Computed values

1. Al2AsSb (Pmc21): PET-MAD-S 1.6 (machine-learned potential) V/N 26.1 Å3/atom
2. monoclinic Rh3PdCa2Ge2P2 (C2, #5): BEEF-vdW V/N 17.5 Å3/atom
3. trigonal Cu9NiPt2 (P-3m1, #164): SevenNet-0 (machine-learned potential) V/N 12.4 Å3/atom
4. trigonal Al6Cu3Co (P3m1, #156): DFT (PBEsol) V/N 14.1 Å3/atom
5. tetragonal ordered ZrIn0.5Al0.5 (P4/mmm, #123): DFT (PBEsol) V/N 20.0 Å3/atom
6. Sc3RhGaAl2Ge2 (Amm2): DFT (PBEsol) V/N 17.0 Å3/atom
7. okayamalite (Ca2B2SiO7): r2SCAN+D4 V/N 10.0 Å3/atom; vs experimental value: volume 10.19 Å³/atom (diffraction)
8. monoclinic VNb5 (C2/m, #12): PET-MAD-S 1.6 (machine-learned potential) V/N 17.5 Å3/atom